{"compound": "trigonal MgZn3S2Se2 (11-20)", "space_group": "P3m1", "system": "9.8 Å thick film", "method": "LDA", "ionization potential [eV]": 6.04}
{"compound": "tetragonal Ti2PdZn", "space_group": "P4/mmm", "method": "PBE", "density of states within about 0.2 eV of the Fermi level [states/eV per atom]": 1.046, "mean Fermi velocity [10⁵ m/s]": 2.723}
{"compound": "monoclinic ordered Hf0.5Zr0.5S2", "space_group": "C2/m", "system": "nanosheet, 1 monolayer", "method": "PET-OMat-S+D3(BJ) (machine-learned potential)", "cleavage energy [J/m²]": 0.41}
{"compound": "orthorhombic TaMo (100)", "space_group": "Cmmm", "system": "6.4 Å thick film", "method": "PBEsol", "mean distance to the nearest neighbour [Å]": 2.627, "distance between the film's outermost nuclei [Å]": 4.677, "shortest distance between two atoms [Å]": 2.609}
{"compound": "tungstenite (tungsten disulfide)", "space_group": "P6_3/mmc", "system": "neutral vacancy on the W sublattice, 24-atom host supercell", "method": "HSE06", "remark": "doubtful", "calculated gap between filled and empty levels [eV]": 0.200}
{"compound": "Pt2Pd3", "system": "thin (100)-oriented layer, ~8 Å slab cut parallel to {211} of the cubic parent structure, with Ni occupying the outermost Pd sites", "method": "PBE", "net magnetic moment [μB per atom]": 0.41}
{"compound": "triclinic GaAl5P3Sb3", "space_group": "P1", "system": "neutral Ga on the P site (next to 2 Al and 2 Ga), 24-atom host supercell", "method": "r2SCAN+rVV10", "calculated gap between filled and empty levels [eV]": 0.000}
{"compound": "zincblende Si0.5Ge0.5", "method": "PBE", "volume [Å³ per atom]": 22.1}
{"compound": "cubic Na2Zn3Te4", "space_group": "P-43m", "method": "WC", "mean electron effective mass [electron masses]": 0.09}
{"compound": "rhombohedral ordered Ga0.8Al0.2P", "space_group": "R3m", "method": "MACE-MPA-0 (machine-learned potential)", "volume [Å³ per atom]": 20.9}
{"compound": "ZrMo2WTe8", "space_group": "Pm", "method": "r2SCAN+SOC", "density of states within about 0.4 eV of the Fermi level [states/eV per atom]": 0.460}
{"compound": "cubic BaF2", "space_group": "Fm-3m", "system": "(111) surface, 10.8 Å film", "method": "PBEsol", "ionization potential [eV]": 7.26}
{"compound": "HfSSe", "system": "neutral vacancy on the Hf sublattice in a sheet, 36-atom host supercell", "method": "PBE", "ionization potential [eV]": 6.18}
{"compound": "orthorhombic HfTaMoNb2C5", "space_group": "Imm2", "method": "LAK", "remark": "doubtful: it includes the strain energy of another functional's geometry", "energy of mixing from HfTa2Nb2C5 and HfMo2Nb2C5 in the Imm2 structure [meV/atom]": -4.453}
{"compound": "open-framework Si (Si24)", "space_group": "Cmcm", "system": "neutral Si vacancy (site 1 of 3), 60-atom cell", "method": "PBEsol", "remark": "doubtful: the moment doesn't fit the electron count, so bands are partly filled on this k-mesh", "net spin moment of the cell [μB]": 0.626, "largest spin moment on one atom [μB]": 0.099}
{"compound": "rhombohedral WSTe", "space_group": "R3m", "method": "PBE+D3(BJ)", "calculated band gap [eV]": 0.51}
{"compound": "cubic ordered Zn0.25Cd0.75O", "space_group": "P-43m", "system": "neutral vacancy on the Zn sublattice, 32 atoms per supercell, pure elements as reference", "method": "PBE+D3(BJ)", "remark": "doubtful: it includes the strain energy of another functional's geometry", "formation energy [eV]": 6.27}
{"compound": "orthorhombic AlGa3As3Sb", "space_group": "Pmm2", "method": "PBEsol", "formation energy [eV per atom]": -0.27}
{"compound": "gallium phosphide (110)", "system": "3.8 Å thick film", "method": "PBE+D3(BJ)", "ionization potential [eV]": 5.58, "expt.": "ionisation energy 6.01 eV ((110) face)"}
{"compound": "HfWN2", "space_group": "P-6m2", "method": "MACE-MPA-0 (machine-learned potential)", "volume [Å³ per atom]": 10.8}
{"compound": "cubic sodium hydride", "space_group": "Fm-3m", "method": "r2SCAN+D4", "calculated band gap [eV]": 4.42}
{"compound": "HfTi3O8", "space_group": "P-4m2", "system": "neutral Hf vacancy, 48-atom cell, from the pure elements", "method": "SevenNet-0 (machine-learned potential)", "formation energy [eV]": 15.44}
{"compound": "epsilon-dititanium nitride", "space_group": "P4_2/mnm", "system": "neutral H in an interstitial position, 24-atom host supercell", "method": "PBE", "density of states within about 0.4 eV of the Fermi level [states/eV per atom]": 0.494}
{"compound": "trigonal ordered W0.5Mo0.5N", "space_group": "P3m1", "system": "neutral vacancy on the N sublattice (site 4 of 4), biaxial ε_∥ = -2% on (0001), 32 atoms/cell", "method": "PBE", "mean outward shift of the defect site's first shell of neighbours [Å]": -0.019, "largest shift of a host atom [Å]": 0.058}
{"compound": "trigonal ordered GaAs0.5Sb0.5 (11-20)", "space_group": "P3m1", "system": "6.2 Å thick film", "method": "PBEsol", "electron affinity [eV]": 4.59}
{"compound": "indium nitride (10-10)", "system": "9.2 Å thick film", "method": "PBEsol", "electron affinity [eV]": 4.84, "expt.": "InN (P63mc): electron affinity 5.7 eV"}
{"compound": "orthorhombic hafnium oxide", "space_group": "Pca2_1", "method": "r²SCAN", "calculated smallest direct gap [eV]": 5.165, "expt.": "HfO2 (monoclinic, P21/c): smallest direct gap 5.61 eV (powder, 300 K, diffuse reflectance)"}
{"compound": "trigonal Pb2SnSe3 (11-20)", "space_group": "P-3m1", "system": "8.6 Å thick film", "method": "revTPSS", "calculated smallest direct gap [eV]": 1.079, "expt.": "Pb2SnSe3 (alloy, Fm-3m): band gap 0.1 eV (film, doped, 2 K, infrared Landau-level magneto-spectroscopy)"}
{"compound": "trigonal KTlCl2 (10-10)", "space_group": "P-3m1", "system": "7.5 Å thick film", "method": "PET-OMAD-S (machine-learned potential)", "surface energy [J/m²]": 0.14}
{"compound": "HfCoSi", "space_group": "F-43m", "system": "(110) surface, 6.1 Å film", "method": "PET-OMat-S (machine-learned potential)", "surface energy [J/m²]": 1.68}
{"compound": "orthorhombic Ru3Rh (001)", "space_group": "Cmcm", "system": "8.6 Å thick film", "method": "PBE", "surface energy [J/m²]": 2.46}
{"compound": "orthorhombic Hf2NbTi2C5 (010)", "space_group": "Imm2", "system": "4.5 Å thick film", "method": "r²SCAN", "work function [eV]": 3.26}